First-principles data

We ran DFT (PBEsol) on the (001) surface of ε-FeSi [P213] (8.8 Å film) (remark: doubtful) and found that its average nearest-neighbor distance ⟨d_NN⟩ is 2.283 angstrom, its extent of the slab's atomic coordinates along the surface normal is 7.367 angstrom and its shortest interatomic distance d_min is 2.260 angstrom.

When a sheet of TiVO4 is calculated with DFT-LDA, the net spin moment is 0.2 μB/atom.

We ran DFT (PBEsol) on a neutral Tc vacancy in ThTc2Si2 [I4/mmm] (biaxial ε_∥ = +1.6%, (001) plane in the ordered lattice's basis, cell size 25 atoms, μ_i at pure-element values) and found that its ΔE_f is 1.8 eV.

We ran RPBE on NaAlGe(100) surface [P4/nmm] (t_film = 6.3 Å) and found that its electronic density of states near the Fermi level (within about 0.2 eV) is 0.307 states/eV per atom.

We ran r2SCAN meta-GGA on NaLi3Cu4O4 [Imm2] and found that its directional harmonic mean hole mass ⟨1/m_h*⟩⁻¹ is 4.382 mₑ and its formation energy referenced to the I4/mmm phases of LiCuO and NaCuO is 47.37 meV atom⁻¹.

We ran DFT (PBEsol) on a (311) film of gold (approx. thickness 9 Å, Ag instead of the outermost Au) and found that its WF is 4.5 eV.

We ran DFT (PBEsol) on AlBN2(11-20) surface [P3m1] (t_film = 7.1 Å) and found that its surface energy γ is 1.1 J m-2.

We ran RPBE on GaAlS3(100) surface [C2/m] (t_film = 7.6 Å) (remark: doubtful: it includes the strain energy of another functional's geometry) and found that its surface energy γ is 0.1 J m-2.

When NiAs-type BiNi(10-10) surface (t_film = 7.1 Å) is calculated with DFT (PBE) (remark: doubtful: it includes the strain energy of another functional's geometry), the surface energy γ is 0.7 J m-2.

We ran HSE03 on a sheet of boron nitride [Fmm2] (thickness 1 layer) and found that its computed smallest direct gap is 5.841 eV. As measured, BN (hexagonal (h-BN), P63/mmc) has a smallest direct gap of 6.45 eV (film, doped, 300 K, photocurrent excitation spectroscopy).

When α-zirconium(10-11) surface [P63/mmc] (t_film = 9.9 Å) is calculated with DFT (PBE), the average nearest-neighbor distance ⟨d_NN⟩ is 3.067 angstrom, the extent of the slab's atomic coordinates along the surface normal is 7.537 angstrom and the shortest interatomic distance d_min is 3.066 angstrom.

We ran TPSS on CoCu3 [Pm-3m] and found that its net spin moment is 0.4 μB/atom.

When a sheet of Ge2WCrTe6 [R3] (thickness 1 layer) is calculated with DFT-LDA, the computed electronic band gap is 0.0 eV.

We ran r²SCAN+rVV10 on IrPdSi2 [Pmn21] (remark: doubtful: it includes the strain energy of another functional's geometry) and found that its formation energy is -0.7 eV atom⁻¹.

When substitutional B on the C site (site 1 of 6) in SnSi5C6 [P3m1] (1-in-18 replacement) is calculated with DFT (PBE), the substitutional energy is 1.6 eV.

We ran DFT (PBEsol) on ordered Nb0.5Ta0.5(100) surface [Cmmm] (t_film = 8.2 Å) and found that its average nearest-neighbor distance ⟨d_NN⟩ is 2.739 angstrom, its extent of the slab's atomic coordinates along the surface normal is 6.205 angstrom and its shortest interatomic distance d_min is 2.700 angstrom.